| Formula | Space group | System | Functional | Remark | Result | lab value |
|---|---|---|---|---|---|---|
| TiWSiO4(PO4)2 | P-1 | - | r²SCAN+U+rVV10 | - | cell volume per atom 13 Å³ per atom | - |
| Mg1 Pd2 Sb1(110) surface | Fm3̄m | - | r2SCAN | on (110), nearest to Pd | r2SCAN activation energy for H₂ dissociation from the gas phase 0.38 eV; r2SCAN transition-state energy for H₂ dissociation 0.38 eV; final-state energy for H₂ dissociation onto adjacent sites (r2SCAN) 0.15 eV | - |
| GdAg7ZnSn3Te4Se8 | P1 | - | r2SCAN | - | density 5.91 g cm⁻³; ΔE vs. competing phases 72 meV atom⁻¹; E_coh 3.12 eV atom⁻¹ | - |
| Ca1 O8 P2 Th1 | Pnma | - | HSE06 | - | enthalpy of formation -3.1 eV atom⁻¹ | - |
| B1 Mg1 O4 Sc1 | Pnma | - | r²SCAN+U, scaled to measurement | - | photoluminescence (PL) emission energy of divalent manganese from r2SCAN with a Hubbard U correction 1.87 eV | - |
| K3Sc4Te8 | R-3m | - | r²SCAN+rVV10 | - | cell volume per atom 32 Å³ per atom | - |
| K1 O2 Ti1 | R3̄m | - | r2SCAN | the magnetic order is undecided | largest atomic magnetic moment 0.67 Bohr magnetons; magnetisation μ0M 0.00 T; spin polarization ratio at the Fermi energy (absolute value) 0.00 %; energy gain of the FM state over the most stable alternative spin configuration -4 meV per magnetic atom | - |
| Ag12Cu4SbBr15 | Fmm2 | - | r2SCAN | - | density 5.24 g cm⁻³; ΔE vs. competing phases 95 meV atom⁻¹; E_coh 2.60 eV atom⁻¹ | - |
| Fe4 Mg11 O15 | Immm | - | r2SCAN | - | modulus of rigidity (G) 103 GPa; E-modulus 258 GPa | - |
| O2 Sr1 | Immm | - | r2SCAN | - | cell volume per atom 15 Å³ per atom | O2 Sr1 (I4/mmm): volume = 13.76 Å³/atom (diffraction) |
| Cs7Zn12InSe16 | Cm | - | r²SCAN+rVV10 | - | density 5.15 g cm⁻³; ΔE vs. competing phases 22 meV atom⁻¹; E_coh 3.02 eV atom⁻¹ | - |
| CdAs2O6 | P63/mcm | - | r²SCAN+rVV10 | - | enthalpy of formation -1.5 eV atom⁻¹ | - |
| C3 Hf2 N1 Ta2(100) surface | P4/mmm | - | r2SCAN | - | surface energy 1.7 J m⁻² | - |
| Rh2Cu2Zn2Ge | I4/mmm | (110) surface | r2SCAN | on (110), next to Rh | H₂ dissociation barrier relative to the adsorbed molecule at the r2SCAN level 0.01 eV; r2SCAN transition-state energy for H₂ dissociation -0.46 eV | - |
| Os1 S1 Se1 | R3 | - | r2SCAN | - | net magnetization 0.0 μB/atom | - |
| Ag1 Ir1 Te4 | P2/m | - | r²SCAN+rVV10 | - | enthalpy of formation -0.2 eV atom⁻¹ | - |